First-principles data

Compound	Space group	Case	Theory	Remark	Highest zone-center phonon frequency [cm⁻¹]	experimental value
VTiSi4	Amm2	-	PET-OMat-S (machine-learned potential)	without LO-TO splitting	455	-
CdHgSeTe	R3m	at 1 GPa	CHGNet 0.3.0 (machine-learned potential)	without LO-TO splitting	142	-
Be2BiCl	P3m1	-	PBE+D3(BJ)	without LO-TO splitting	419	-
BiAgSbI	R3m	-	MACE-MPA-0+D3(BJ) (machine-learned potential)	without LO-TO splitting	127	-
CdSiSe2	P-6m2	-	LDA	without LO-TO splitting	337	-
Ni2SrAs2	I4/mmm	-	PBE	without LO-TO splitting	224	-
SnGeO4	P21/c	+1.6% biaxial strain in the (001) plane	PBE	without LO-TO splitting	627	-
Mg3O2S	P-3m1	-	WC	without LO-TO splitting	538	-
Al3W	I4/mmm	-	PET-MAD-S 1.6 (machine-learned potential)	without LO-TO splitting	390	-
B2NP	P3m1	-	PET-MAD-S 1.6 (machine-learned potential)	without LO-TO splitting	1001	-
ordered AlAs0.75Sb0.25	Pmm2	(100) biaxial strain, ε∥ = -2.4%, ε⊥ = 0	GFN1-xTB (tight binding)	without LO-TO splitting	397	-
cuprite (copper(I) oxide)	-	+3% uniaxial deformation along [111], cell otherwise fixed	PBEsol	without LO-TO splitting	625	unstrained Cu2O (Pn-3m): highest zone-centre phonon 79 meV (Γ4- (Γ15-) mode)
MoMn2	P63/mmc	-	PET-OMat-S (machine-learned potential)	without LO-TO splitting	352	-
indium antimonide-I	-	(001) biaxial strain, ε∥ = +3%, ε⊥ = 0	PBEsol	doubtful: differences from other cells or methods may come from unequal k-meshes, smearings or other settings; without LO-TO splitting	160	unstrained InSb (zincblende, F-43m): highest zone-centre phonon 179.6 cm⁻¹ (300 K, polarized micro-Raman)
Mg4SSeTe2	Cm	-	PET-MAD-S 1.6 (machine-learned potential)	without LO-TO splitting	337	-
cupric oxide	P42/mmc	[110], [001] shear strain component = +3%	PBE	without LO-TO splitting	516	unstrained CuO (monoclinic tenorite, C2/c): highest zone-centre phonon 633.5 cm⁻¹ (powder, in situ Raman)